We ran HSE06 on NH4GeBr3 (R3) and found that its calculated smallest valence-to-conduction band separation at the same k-point is 2.12 eV.
We ran LDA on orthorhombic Ca1 O3 Ti1 (Pnma) and found that its orientation-averaged dn/dp is -1.18 10⁻³ per GPa, its largest stress-optical coefficient is 4.79 per TPa, its maximum M<sub>2</sub> (longitudinal acoustic mode) is 0.57 10⁻¹⁵ s³/kg and its maximum Brillouin figure of merit n⁷p²/(ρv) is 52.3 10⁻⁹ m² s/kg.
We ran r²SCAN+rVV10, averaged at 300 K on orthorhombic Ag1 Fe1 Se2 (Pmc2<sub>1</sub>) and found that its average hole effective mass is 0.88 m_e.
We ran r²SCAN+U on rhombohedral Mg3 Mo1 O6 (R-3) and found that its volume per atom is 10.8 Å³ per atom.
We ran r²SCAN+D4 on monoclinic Ag1 P1 S3 (C2/m) and found that its volume per atom is 21.2 Å³ per atom. When it is measured, the volume is 21.13 Å³/atom (diffraction).
When Sr3(BO3)2 (R-3c) is calculated with r2SCAN, the DOS effective mass of electrons m<sub>de</sub> is 0.49 m_e, the electron effective mass in the lightest direction is 0.36 m_e, the maximum directional electron effective mass is 0.58 m_e, the vertical energy gap from the conduction band edge to the next band up is 1.20 eV, the valence-band DOS effective mass is 5.74 m_e and the smallest principal effective mass of holes is 1.96 m_e.
When cubic Bi1 Cl6 Cs2 Na1 (Fm-3m) is calculated with r2SCAN, the net spin moment is 0.00 Bohr magnetons per atom.
When Cs2Br3Cl3 (P21/m) is calculated with r²SCAN+rVV10, the mass per unit volume is 3.67 g cm⁻³, the ΔE vs. competing phases is 6 meV/atom and the atomisation energy per atom is 2.52 eV atom⁻¹.
We ran r²SCAN+D4 on monoclinic Al1 I5 Sb1 (C2) and found that its volume per atom is 45.1 Å³ per atom.
When tetragonal O4 Sb1 V1 (I4<sub>1</sub>/a) is calculated with r2SCAN, the volume per atom is 12.0 Å³ per atom.
When tetragonal C2 Ca1 N2 S2 (P-4m2) is calculated with r2SCAN, the ε<sub>s</sub> is 8.5.
We ran r2SCAN on monoclinic As1 Ca2 O6 Sc1 (P2<sub>1</sub>/c) (remark: without LO-TO splitting) and found that its maximum zone-center phonon frequency (no LO-TO splitting) is 784 1/cm.
We ran r2SCAN on LiScSe2 (I41/amd) and found that its net spin moment is 0.00 Bohr magnetons per atom.
We ran vdW-DF-cx on tetragonal Ag1 Br1 (P4/nmm) and found that its mass per unit volume is 6.14 g cm⁻³ and its ΔE vs. competing phases is 40 meV/atom. In the lab, Ag1 Br1 (face centered cubic, Fm-3m) shows a density of 6.47 g/cm³.
When tetragonal Pt1 Rb1 Te2 Tl4 (P4/mmm) is calculated with r²SCAN+rVV10, the volume per atom is 32.4 Å³ per atom.
We ran r²SCAN+rVV10 on tetragonal Cu1 Hf1 Si2 (P4/nmm) and found that its spin polarization P of the electric current (P < 0 for minority spin) is 0.0 %, its root-mean-square Fermi speed ⟨v_F²⟩^(1/2) is 5.84 10⁵ m/s, its lowest intraband plasma frequency over all polarization directions is 3.74 eV, its electron mean free path–resistivity product λρ_0 is 15.0 10⁻¹⁶ Ω m², its best-axis ρλ product is 13.2 10⁻¹⁶ Ω m² and its worst-axis ρλ product is 20.6 10⁻¹⁶ Ω m².
We ran r²SCAN+D4 on monoclinic Br1 S1 Sb1 (P2<sub>1</sub>/m) and found that its volume per atom is 29.1 Å³ per atom. Experimentally, Br1 S1 Sb1 (Pnma) has a volume of 26.01 Å³/atom (diffraction).
When monoclinic Mo1 P4 Ti1 (Cm) is calculated with PET-OMAD, quasi-harmonic to first order (on a structure that the potential relaxed and DFT didn't), the mean linear thermal expansivity at 300 K calculated with a machine-learned force field (MLFF) is 8.0 ppm/°C, the mean linear thermal expansion coefficient from 300 to 1000 K predicted by a machine-learning potential is 8.9 ppm/°C and the mean Grüneisen constant at 300 K using a machine-learned force field is 1.41.
We ran HSE06 on rhombohedral O4 Os1 Sn3 W1 (R3m) and found that its calculated VBM–CBM gap is 1.84 eV.
When orthorhombic O3 Sb2 (Pccn) is calculated with an optimally tuned hybrid (PBE-based, with a spin-orbit correction), the calculated difference between the minimum direct gap and the fundamental gap with the optimally tuned hybrid functional is 0.00 eV.
When hexagonal Cu1 Nb1 O2 (P-6m2) is calculated with r²SCAN+rVV10, the calculated VBM–CBM gap is 0.70 eV.
We ran HSE06 on 2H-CuAlO<sub>2</sub> and found that its calculated VBM–CBM gap is 3.48 eV.
We ran r²SCAN+rVV10 on rhombohedral N4 Th3 (R-3m) and found that its mass per unit volume is 10.60 g cm⁻³, its ΔE vs. competing phases is -226 meV/atom and its atomisation energy per atom is 7.40 eV atom⁻¹. Experiment gives it a density of 10.5 g/cm³ (rhombohedral, theoretical (full) density).
When CaAgBi (P-62m) is calculated with r²SCAN with spin-orbit coupling, the E<sub>g</sub> (r2SCAN+SOC) is 0.02 eV.